Simulation summary

[PBE+U] gamma-CoV2O6: maximum local spin moment = 2.700 Bohr magnetons [experimental value: CoV2O6 (C2/m): ordered moment = 4.77 μB (for Co, 4 K, neutron powder diffraction)]
[PET-MAD-S 1.6+D3(BJ) (machine-learned potential)] Ga4Al3As7 (space group R3m), R3m order with 14% unlike pairs: G_VRH = 40.54 GPa, aggregate Young's modulus Y (VRH) = 101.5 GPa
[MACE-MPA-0 (machine-learned potential)] MnFePtNi (space group Pmmm), +2% biaxial strain in the (100) plane (remark: not the ground state): total energy per atom referenced to zero strain = 7.914 meV per atom, mean in-plane stress σ∥ (positive = tensile) = 4.573 GPa
[DFT-PBEsol] NaH2As3O9 (space group P-1), +1% biaxial strain in the (001) plane: calculated direct band gap = 2.734 eV